Simulation summary

According to DFT (PBEsol), HfZr2O6 (space group Immm) has a theoretical Eg^dir of 3.579 eV. According to PBE0, trigonal CuP2SbSe6 (space group P-31c) (+1.6% (11-20) biaxial strain) has a theoretical Eg^dir of 2.199 eV. At the PBE+D3 level, orthorhombic NaGe3P3 (space group Pmc21) (-3% (001) biaxial strain) shows a theoretical Eg^dir of 1.731 eV. As measured, unstrained MgGeO3 (Pbca) has an optical gap of 5.68 eV (polycrystal, 295 K, diffuse reflectance). According to r2SCAN meta-GGA, monoclinic MgGeO3 (space group Cm) (ε_[100] = +0.5%, uniaxial) has a theoretical Eg^dir of 0.873 eV. Experiment gives Si (Fd-3m) a smallest direct gap of 3.5 eV (single crystal, approximate). At the PBE0 level, diamond cubic Si shows a theoretical Eg^dir of 3.936 eV. According to DFT (PBEsol), monoclinic Li4AgF5 (space group C2/m) has a theoretical Eg^dir of 2.791 eV. According to r2SCAN meta-GGA, orthorhombic Sr2CaF6 (space group Immm) (under an applied pressure of 15 GPa) has a theoretical Eg^dir of 8.660 eV. According to DFT (PBEsol), monoclinic Sc2AsN (space group Cm) (at the lattice parameters of Ga2AsN) has a theoretical Eg^dir of 0.601 eV. According to DFT (PBEsol), tetragonal SrCa2F6 (space group I4/mmm) ([100] axis strained by +3%, remaining dimensions unchanged) has a theoretical Eg^dir of 6.966 eV. According to HSE06@PBE, InGa3Se3S (space group P3m1) has a theoretical Eg^dir of 1.506 eV. According to DFT (PBE), trigonal InAlBN3 (space group P3m1) (at the lattice parameters of GaAlBN3) has a theoretical Eg^dir of 1.194 eV. According to HSEsol, a 2D sheet of ZrS2 (isotropic in-plane strain of +0.75%) has a theoretical Eg^dir of 2.575 eV. According to HSE06@PBE, monoclinic Mg2SiGeN4 (space group Pc) (-0.75% (010) biaxial strain) has a theoretical Eg^dir of 5.063 eV. At the GW (G0W0 from PBE) level, Ge5Si3 (space group P3m1) (remark: doubtful: the step to a band edge, which was taken from another method's bands, may not hold here) shows a theoretical Eg^dir of 0.880 eV. Experiment gives LaCl3 (P63/m) at ambient pressure a band gap of 7.0 eV. At the PBE0@PBE level, hexagonal LaCl3 (space group P63/m) (under an applied pressure of 8 GPa) shows a theoretical Eg^dir of 7.351 eV. At the HSE06@PBE level, monoclinic InGa7P5As3 (space group Cm) (remark: doubtful: the k-mesh, or the interpolation on it, may be too coarse) shows a theoretical Eg^dir of 1.570 eV. According to HSE06 hybrid DFT, trigonal InScO3 (space group P3m1) has a theoretical Eg^dir of 3.637 eV. As measured, unstrained CrO3 (Ama2) has an optical gap of 2.0 eV (crystalline). According to HSE06 hybrid DFT, orthorhombic CrO3 (space group Ama2) ([001] axis strained by +1.5%, remaining dimensions unchanged) (remark: doubtful: the step to a band edge, which was taken from another method's bands, may not hold here) has a theoretical Eg^dir of 3.365 eV. In experiments on HfO2 (phase not stated) at ambient pressure, the smallest direct gap is 5.9 eV. According to GW (G0W0 from PBE), rutile HfO2 (under an applied pressure of 6 GPa) has a theoretical Eg^dir of 5.554 eV. According to DFT-LDA, hexagonal Cs6CuAgO2 (space group P-6m2) (-1% (0001) biaxial strain) has a theoretical Eg^dir of 1.480 eV. In experiments on RbCaF3 (Pm-3m), the band gap is 10.8 eV (perovskite, impurity luminescence excitation spectrum). At the DFT (PBEsol) level, cubic perovskite RbCaF3 shows a theoretical Eg^dir of 6.646 eV. According to GLLB-SC, monoclinic NaAgLi2H8N4 (space group C2) has a theoretical Eg^dir of 5.001 eV. According to PBEsol+D3, tetragonal K5ClBr4 (space group I4/mmm) has a theoretical Eg^dir of 4.566 eV. As measured, unstrained TiO2 (anatase, I41/amd) has a smallest direct gap of 3.5 eV. At the PBE0 level, trigonal TiO2 (space group P3221) (-0.8% (0001) biaxial strain) shows a theoretical Eg^dir of 5.724 eV.